Simulation summary

When cubic SnNiAg₂ [F4̄3m] is calculated with WC, the volume per atom is 17 A^3/atom.
When orthorhombic ordered KTa₀.₅Nb₀.₅S₃ [Pmm2] is calculated with DFT-PBE, the volume per atom is 26 A^3/atom.
Experimentally, unstrained AlYO3 (P63/mmc) has a volume of 12.34 Å³/atom (diffraction). We ran PW91 on rhombohedral AlYO₃ [R3̄c] ((0001) in-plane biaxial strain of +1.5%) and found that its volume per atom is 11 A^3/atom.
When rhombohedral InAuSbCl [R3m] (pressure: 1.5 GPa) is calculated with SevenNet-l3i5 (machine-learned potential) (remark: doubtful: it relaxed to a cell whose proportions differ from the given one's by over 8%), the volume per atom is 26 A^3/atom.